Computed values

| crystal | space group | system | method | V/N [Å3/atom] | observed |
|---|---|---|---|---|---|
| In3PAsSb | Cm | -1.2% biaxial strain in the (001) plane | PBE | 30.2 | - |
| alpha-CsCl | #221 | pressure: 1 GPa | PBEsol | 32.2 | CsCl (Pm-3m) at ambient pressure: volume = 35.04 Å³/atom (diffraction) |